DFT results

Within PBE+D3(BJ), vanadium substituting for tantalum in S4 Ta1 W1 (P-6m2, #187) (1/4 substitution) is found to have a lattice constant a of 3.211 Å, a lattice constant c of 11.99 Å, a mean distance from the doped site to its 6 nearest neighbours of 2.387 Å and a change in volume per atom of -1.377 %.
Within GGA-PBEsol, Ni1 Pt1 Si2 (Pmc21, #26) is found to have a lattice constant a of 3.448 Å, a lattice constant b of 5.781 Å, a lattice constant c of 5.346 Å, a density of 9.659 g/cm³, a mean distance to the nearest neighbour of 2.317 Å and a shortest distance between two atoms of 2.295 Å.
Within GGA-PBEsol, Pd1 Pt1 Te2 (P21/m, #11) is found to have a lattice constant a of 6.885 Å, a lattice constant b of 3.970 Å, a lattice constant c of 6.902 Å and a β of the conventional cell of 109.5 °.
Al3 As1 Ga3 Sb5 (P1, #1) was studied in LDA, where its lattice constant a equals 4.251 Å, its lattice constant b equals 7.362 Å and its lattice constant c equals 11.23 Å.
PdNiSi2 (P21/m) was studied in LDA, where its lattice constant a equals 5.307 Å, its lattice constant b equals 3.374 Å, its lattice constant c equals 5.778 Å, its density equals 7.103 g/cm³, its mean distance to the nearest neighbour equals 2.306 Å and its β of the conventional cell equals 90.43 °.
Mn substituting for Cd in NaCdO2 (R-3m) (14.3% Mn) was studied in GGA-PBEsol, where its lattice constant a equals 3.270 Å, its lattice constant c equals 16.18 Å, its mean distance from the doped site to its 6 nearest neighbours equals 1.871 Å and its change in volume per atom equals -2.738 %.
ordered Hf0.5Ti0.5GeSi (F222, #22) was studied in GGA-PBE, where its lattice constant a equals 5.043 Å, its lattice constant b equals 8.627 Å, its lattice constant c equals 8.914 Å, its density equals 7.327 g/cm³, its mean distance to the nearest neighbour equals 2.649 Å and its shortest distance between two atoms equals 2.638 Å.
Within PBE+D3(BJ), trigonal SbI3 is found to have a lattice constant a of 7.390 Å, a lattice constant c of 20.48 Å, a density of 5.169 g/cm³, a mean distance to the nearest neighbour of 3.018 Å and a mean spacing of the layers of 6.826 Å. When SbI3 (R-3) is measured, a = 7.48 Å (BiI3 type) and the density is 4.917 g/cm³ (hexagonal, 290 K).
Within GGA-PBEsol, the Mn_Co defect in costibite CoSbS (1/8 substitution) is found to have a lattice constant a of 3.532 Å, a lattice constant b of 4.849 Å, a lattice constant c of 5.782 Å, a mean distance from the doped site to its 6 nearest neighbours of 2.390 Å and a change in volume per atom of 0.301 %.
Within r²SCAN, Ba4Zr3SnO12 (P4/mmm) is found to have a lattice constant a of 4.194 Å and a lattice constant c of 16.70 Å.
Within GGA-PBEsol, Zr3O (P6322) is found to have a lattice constant a of 5.583 Å and a lattice constant c of 5.157 Å. Experimentally, Zr3O (P6322) has a = 5.617, c = 5.185 Å (powder, doped, neutron diffraction).
Within GGA-PBEsol, Cs2 I6 Pt1 (Fm-3m, #225) is found to have a lattice constant a of 11.29 Å, a density of 5.641 g/cm³, a mean distance to the nearest neighbour of 2.976 Å and a mean distance from Cs to its 12 nearest neighbours of 3.994 Å. When it is measured, a = 11.158 Å (diffraction).